Calculations on electrons as charge carriers in tetragonal BaO2 (I4/mmm) with r2SCAN with spin–orbit coupling yield a Seebeck coefficient at 600 K (doping 1e+18 per cm³) of -530 μV/K, a Seebeck coefficient at 600 K (doping 1e+19 per cm³) of -334 μV/K and a Seebeck coefficient at 600 K (doping 1e+20 per cm³) of -152 μV/K.

With r2SCAN, we obtain for ZnBeSe2 (I-42d) (300 K) a lattice thermal conductivity within one 100 nm grain (a) of 7.5 W/(m K), a lattice thermal conductivity within one 100 nm grain (b) of 7.5 W/(m K) and a lattice thermal conductivity within one 100 nm grain (c) of 6.8 W/(m K).

Calculations on Sr2CrN3 (P-1) with r2SCAN with spin–orbit coupling (remark: The undoped crystal's own electrons and holes change the coefficient by 10 μV/K or more up to 10¹⁸ per cm³ at 600 K and up to 10¹⁹ at 900 K, and the second set's often at heavier doping and lower temperature too. Those values, of which some even have their sign reversed, hang on the gap, and on giving electrons and holes the same relaxation time. r2SCAN usually makes a gap too narrow. HSE06 gives these bands a gap of 1.94 eV) yield a undoped Seebeck coefficient with scattering by density of states (600 K) of -749 μV/K and a undoped Seebeck coefficient with scattering by density of states (900 K) of -522 μV/K.

Calculations on electrons as charge carriers in C6H4CdN4S2 (P21/m) with HSE06 with spin–orbit coupling yield a Seebeck coefficient at 300 K (doping 1e+18 per cm³) of -707 μV/K, a Seebeck coefficient at 300 K (doping 1e+19 per cm³) of -509 μV/K, a Seebeck coefficient at 300 K (doping 1e+20 per cm³) of -311 μV/K and a Seebeck coefficient at 300 K (doping 1e+21 per cm³) of -118 μV/K.

Calculations on mobile holes (h⁺) in Ag5ScF8 (C2) with r2SCAN with spin–orbit coupling (remark: The undoped crystal's own electrons and holes change the coefficient by 10 μV/K or more up to 10¹⁹ per cm³ at 900 K, and the second set's often at heavier doping and lower temperature too. Those values, of which some even have their sign reversed, hang on the gap, and on giving electrons and holes the same relaxation time. r2SCAN usually makes a gap too narrow. HSE06 gives these bands a gap of 2.71 eV; The holes are so heavy that they may hop rather than move in bands, which the calculation assumes) yield a highest power factor over relaxation time (300 K) of 3.2 ×10¹⁰ W/(m K² s), a highest power factor over relaxation time (600 K) of 3.2 ×10¹⁰ W/(m K² s) and a highest power factor over relaxation time (900 K) of 3.1 ×10¹⁰ W/(m K² s).

Calculations on Ba2FeTaO6 (Fm-3m) (600 K) with r2SCAN+U yield a frequency below which heat is carried in 100 nm grains (50%) of 107 cm-1 and a frequency below which heat is carried in 100 nm grains (90%) of 337 cm-1.

With r2SCAN, we obtain for Li2TeO4 (P4122) a rms displacement along one axis at 0 K (Li) of 0.086 Å, a rms displacement along one axis at 0 K (Te) of 0.030 Å and a rms displacement along one axis at 0 K (O) of 0.056 Å.

Calculations on electrons as charge carriers in NaNdSe2 (R-3m) with HSE06 yield a Seebeck coefficient at 300 K (doping 1e+18 per cm³) of -514 μV/K, a Seebeck coefficient at 300 K (doping 1e+19 per cm³) of -317 μV/K, a Seebeck coefficient at 300 K (doping 1e+20 per cm³) of -139 μV/K and a Seebeck coefficient at 300 K (doping 1e+21 per cm³) of -37 μV/K.

With r2SCAN, we obtain for SrTe3O8 (P42/m) a volume of 13.3 Å³ per atom. Experiment gives SrTe3O8 (P42/m) a volume of 13.15 Å³/atom (295 K, diffraction).

With r2SCAN, we obtain for Ba2In2O5 (C2/m) (300 K) a lattice thermal conductivity of 3.0 W/(m K), an isotopically pure lattice thermal conductivity of 3.0 W/(m K), a lattice thermal conductivity in 100 nm grains of 2.3 W/(m K), a lattice thermal diffusivity of 1.4 mm²/s, an isochoric heat capacity of 2.07 MJ/(m³ K) and a heat capacity weighted anharmonic linewidth percent of frequency of 4.0.

With r2SCAN with spin–orbit coupling, we obtain for electrons as charge carriers in SnF3 (Fm-3m) a Seebeck coefficient at 900 K (doping 1e+18 per cm³) of -673 μV/K, a Seebeck coefficient at 900 K (doping 1e+19 per cm³) of -475 μV/K, a Seebeck coefficient at 900 K (doping 1e+20 per cm³) of -280 μV/K and a Seebeck coefficient at 900 K (doping 1e+21 per cm³) of -110 μV/K.

Calculations on NaLi2PO4 (Pnma) (600 K) with r2SCAN yield a lattice thermal conductivity (a) of 1.9 W/(m K), a lattice thermal conductivity (b) of 3.3 W/(m K) and a lattice thermal conductivity (c) of 2.2 W/(m K).